First-principles data

We ran GGA-PBE on a neutral silicon monovacancy (V_Si) (site 9 of 11) in GeSi11 (P3m1) (36-atom cell) (remark: doubtful) and found that its total magnetic moment per cell is 0.123 Bohr magnetons and its highest spin magnetic moment among all atomic sites is 0.011 Bohr magnetons.
We ran PET-OMat-S (machine-learned potential) on BaIn2SiGe (I4mm) and found that its E_form is -0.22 eV per atom.
When the nickel monoaluminide (100) surface (C2/m) (5.3 Å film) is calculated with GGA-PBEsol, the work function is 4.53 eV. Experiment gives NiAl (Pm-3m) a work function of 4.8 eV (single crystal, (110) face).
When the corundum-type indium oxide (0001) surface (7.3 Å film) is calculated with HSE06@PBE, the electron affinity (EA) is 4.82 eV. Measurements on In2O3 (Ia-3) find an electron affinity of 4.5 eV.
We ran GGA-PBE on hafnium titanate (P21/m) and found that its volume per atom is 11.9 Å³/atom.
When Ti4GeSi7 (C2) is calculated with r²SCAN, the DOS within ~0.4 eV of E_F is 0.337 states/eV per atom.
When PdNiSi2 (Pmm2) is calculated with SevenNet-l3i5 (machine-learned potential) (remark: doubtful: it relaxed to a cell whose proportions differ from the given one's by over 8%), the volume per atom is 12.9 Å³/atom.
When WMoSTe3 (Pmn21) is calculated with PBE+D3(BJ), the density is 8.471 g/cc, the mean NN distance is 2.616 Å, the cell length a is 3.405 Å, the b lattice parameter is 13.62 Å, the c lattice constant is 5.872 Å and the Te–neighbour distance averaged over the 3 closest atoms is 2.716 Å.
We ran HSE06@PBE on the CdZnSeTe (11-20) surface (R3m) (4.4 Å film) and found that its calculated smallest valence-to-conduction band gap at the same k-point is 2.816 eV.
We ran r²SCAN on YAl2InN4 (Pmmm) (remark: doubtful) and found that its directionally averaged hole effective mass (harmonic mean) is 0.580 m₀.
When ScGaN2 (P4/mmm) is calculated with GGA-PBE, the Γ-point frequency of the computational cell's topmost phonon branch is 604.0 cm-1.
When germanium carbide (P3m1) is calculated with DFT-LDA, the calculated maximum gap around the Fermi energy is 1.825 eV and the calculated energy gap between occupied and unoccupied states is 1.825 eV.
When the (100) surface of ZrTiN (Pmn21) (6.4 Å film) is calculated with DFT-LDA, the surface energy σ is 2.71 J/m^2.
When the (11-20) surface of InGaPSb (P3m1) (6.3 Å film) is calculated with GGA-PBE, the electron affinity (EA) is 4.60 eV.
We ran PET-OMat-S (machine-learned potential) on SnPbGeSi3N8 (Pm) and found that its E_form is -0.25 eV per atom.
When a germanium substitutional on aluminum (Ge_Al) in GaAlAsSb (R3m) (1 in 7) is calculated with DFT-LDA (remark: doubtful: it includes the strain energy of another functional's geometry), the substitution energy is 1.47 eV.